Calculations on the cadmium mercury telluride CdHg₂Te₃ [Imm2, No. 44] (-2% biaxial strain parallel to (010)) with Stillinger-Weber (force field) yield an average volume per atom of 33.1 Å^3/atom. Calculations on intermetallic Gd₂Cu₉Al [Cmmm, No. 65] with PBE+U yield a lattice parameter a of 5.151 angstrom, a lattice constant b of 8.784 angstrom and a unit-cell parameter c of 8.277 angstrom. With GW (G₀W₀@PBEsol), we obtain for cristobalite-type BPO4 [I-4] (+1% uniaxial strain along [100]) a calculated VBM–CBM gap of 10.57 eV. Calculations on AlBN2 [Amm2] (at 1.5 GPa) with LDA yield a calculated minimum direct band gap of 2.680 eV. Calculations on ordered In₀.₂₅Ga₀.₂₅Sc₀.₅N [P3m1, No. 156] (30% unlike-species pairs, P3m1 ordering) with PBEsol yield a relative energy taking the P3m1 atomic ordering with 20% unlike-species pairs as zero of 3.423 meV/atom. Calculations on the titanium platinum silicide TiPtSi [Pnma, No. 62] with PBE yield a ΔE_f of -1.01 eV/atom. Calculations on the magnesium beryllium zinc sulfide MgBeZn₂S₄ [R3m, No. 160] (+2.4% strain applied along the [1-100] axis) with PBEsol yield a conduction-band effective mass of 0.22 m0. With revPBE, we obtain for intermetallic Li₃Hg [Fm-3m, No. 225] (+1.6% biaxial strain parallel to (110)) a DOS within ~0.2 eV of E_F of 0.416 states/eV per atom and a Fermi-surface average of v_F of 7.921 10⁵ m/s. With r2SCAN, we obtain for an isolated sheet of GeSb₂Te₄ a calculated VBM–CBM gap of 0.60 eV. With vdW-DF-C09, we obtain for ordered SnS₀.₅Se₀.₅ [Pmn2₁, No. 31] (uniaxially strained by +1% along [001], zero transverse strain) a conduction-band effective mass of 0.18 m0. Calculations on the lithium nickel oxide LiNiO₂ [R-3m, No. 166] (P = 10 GPa) with PBEsol yield a calculated VBM–CBM gap of 0.00 eV. When LiNiO2 (R-3m) at ambient pressure is measured, the band gap is 0.4 eV (powder). With PBEsol, we obtain for ordered Sn₀.₅Si₀.₅O₂ [P2, No. 3] (P = 1.5 GPa) a lattice parameter a of 5.722 angstrom, a lattice constant b of 5.116 angstrom, a unit-cell parameter c of 8.298 angstrom, a ρ_calc of 4.363 g cm⁻³, an average nearest-neighbor distance of 1.719 angstrom and a minimum first-shell distance around Sn of 1.929 angstrom. With PBE0@PBE, we obtain for ordered Cs₀.₅Li₀.₅TaO₃ [Fm-3m, No. 225] (P = 2.5 GPa) a calculated minimum direct band gap of 4.576 eV. Calculations on the cobalt tin hydride CoSnH₃ [Cmcm, No. 63] with LDA yield an average volume per atom of 9.6 Å^3/atom. Calculations on the tin magnesium oxide SnMgO₂ [P4mm, No. 99] (P = 8 GPa) with PBE0@PBE yield a calculated VBM–CBM gap of 2.02 eV. With PBEsol+D3(BJ), we obtain for the potassium magnesium arsenide KMgAs [P4/nmm, No. 129] an average volume per atom of 24.9 Å^3/atom. Calculations on S [P3121] with PBE+D3(BJ) yield a ρ_calc of 2.283 g cm⁻³, an average nearest-neighbor distance of 2.088 angstrom, a unit-cell parameter c of 4.432 angstrom and a shortest S–X distance (X any atom) of 2.088 angstrom. When S (octahedral (orthorhombic), Fddd) is measured, the density is 2.07 g/cm³ (273 K). Calculations on SnPbSeTe [Pm] with PET-OMAD-S (machine-learned potential) (remark: doubtful: it includes the strain energy of another functional's geometry) yield a ΔE_f of -0.39 eV/atom. Calculations on moissanite-6H (SiC) (+0.5% strain applied along the [11-20] axis) with MEAM (force field) yield an average volume per atom of 10.4 Å^3/atom. As measured, unstrained SiC (6-layer polytype, P63mc) has a volume of 10.36 Å³/atom (diffraction). Calculations on ordered MoSe₁.₅Te₀.₅ [P3m1, No. 156] (+1.5% strain applied along the [0001] axis) with PBE+D3(BJ) yield an average volume per atom of 21.0 Å^3/atom. With PET-MAD-S 1.6 (machine-learned potential), we obtain for Ge2Si [P3m1] (+1.5% uniaxial strain along [11-20], other dimensions held) an elastic strain energy of 1.906 meV/atom and a σ (uniaxial, tension positive) of 1.903 GPa. Calculations on an isolated sheet of ordered Hf₀.₅Zr₀.₅S₂ (+1.5% equibiaxial in-plane strain) with PW91 yield an EA of 5.23 eV. With PBE, we obtain for an isolated sheet of silver bismuth chloride AgBiCl₄ a conduction-band effective mass of 0.55 m0. With r2SCAN, we obtain for the sodium silver bismuth sulfide Na₂AgBi₃S₆ [C2/m, No. 12] (remark: doubtful: it includes the strain energy of another functional's geometry) a ΔE_f of -0.70 eV/atom.